Computed values

According to DFT (PBE), Cd3F2Br2Cl2 (Fmmm) (uniaxial strain ε = +0.5% along [001]) has an effective mass of electrons of 0.30 m₀.
According to PET-MAD-S 1.6 (machine-learned potential), Zr2PbSiO8 (I-4m2) (uniaxial strain ε = +1.6% along [001]) has a volume of 12.6 Å3/atom.
At the SCAN level, HfZrCrN3 (P3m1) (remark: not the ground state) shows a calculated bandgap of 0.00 eV.
According to DFT (PBE), Co2C (Pnnm) has a volume of 9.1 Å3/atom. Measurements on it find a volume of 9.38 Å³/atom (diffraction).
According to optB86b-vdW, titanium aluminide (TiAl) (P-6m2) has a DOS within ~0.2 eV of EF of 1.227 states/eV per atom and an avg. Fermi velocity vF of 2.947 10⁵ m/s.
According to r2SCAN+rVV10, Ba2SbNbO6 (P4/mmm) has a calculated bandgap of 0.00 eV.
According to MS2, CuAgCl2 (P-4m2) has a volume of 22.6 Å3/atom.
At the PET-OMat-S (machine-learned potential) level, β-dimolybdenum nitride ((110) plane strained biaxially by -1%) shows a volume of 11.9 Å3/atom. As measured, unstrained Mo2N (I41/amd) has a volume of 11.76 Å³/atom (diffraction).
According to DFT (PBEsol), Ti3InN (Pm-3m) (uniaxial strain ε = +2.25% along [110]) has a volume of 14.4 Å3/atom.
At the DFT (PBE) level, Pb2SnTiO6 (R3m) shows a reciprocal of the direction-averaged inverse hole effective mass of 0.873 m₀.
According to PET-OMAD-S (machine-learned potential), Sn3Si3C2 (P3m1) (remark: without LO-TO splitting) has a highest phonon wavenumber at q = 0 (without LO–TO splitting) of 640 cm-1.
According to HSE06@PBE, a sheet of ZrSnS4 has a calculated bandgap of 1.22 eV.
According to PET-OMat-S (machine-learned potential), Na3VP2Cl2 (Fmm2) has a volume of 28.7 Å3/atom.
According to DFT (PBEsol), wurtzite BeTe (P63mc) (remark: without LO-TO splitting) has a highest phonon wavenumber at q = 0 (without LO–TO splitting) of 509 cm-1. Measurements on BeTe (F-43m) find a highest zone-centre phonon of 461 cm⁻¹ (film, Raman scattering).
According to HSE06@PBE, h-BN (P63/mmc) (-1.5% biaxial strain in the (0001) plane) has a calculated direct gap Eg,dir of 4.987 eV. In the lab, BN (hexagonal (h-BN), P63/mmc) shows a smallest direct gap of 6.45 eV (film, doped, 300 K, photocurrent excitation spectroscopy).
At the DFT (PBEsol) level, Cs2NaSbCl6 double perovskite shows a volume of 30.8 Å3/atom.
At the DFT (PBEsol) level, a freestanding sheet of PbTl2GeTe2 (uniaxial strain of -1.2% parallel to the shortest primitive vector) (remark: doubtful) shows a DOS within ~0.2 eV of EF of 0.040 states/eV per atom.
At the DFT (PBEsol) level, a sheet of InBCO shows a mean 2D Young's modulus of 180.9 N/m.
According to PBE+D3(BJ), HfSnS2Se2 (P3m1) (+3% biaxial strain in the (0001) plane) has a (0001) out-of-plane strain of -1.878 %.
According to DFT (PBEsol), a sheet of SnGePCl (+1.5% biaxial strain in its plane) (remark: doubtful: the k-points may have missed a band edge, or a crossing of bands) has an effective mass of electrons of 0.55 m₀.
At the DFT-LDA level, a freestanding sheet of WMoS4 (uniaxially strained in-plane by +3%, normal to a shortest lattice vector) (remark: without LO-TO splitting) shows a highest phonon wavenumber at q = 0 (without LO–TO splitting) of 460 cm-1.
At the rev-vdW-DF2 level, TaSnPt2Te8 (P2/m) ((001) plane strained biaxially by -0.75%) shows a DOS within ~0.4 eV of EF of 0.575 states/eV per atom, an energy relative to the unstrained structure of 0.724 meV atom⁻¹ and a half-trace of the in-plane stress tensor (compression negative) of -0.511 GPa.
According to DFT (PBEsol), SbScAl2O6 (R3) has a formation enthalpy of -2.67 eV/atom.
According to DFT (PBE), 6H-SiC (P63mc) (-1.5% uniaxial strain along [0001]) has a calculated bandgap of 1.96 eV. As measured, unstrained SiC (6H, P63mc) has a band gap of 3.0 eV (UV-Vis-NIR transmission).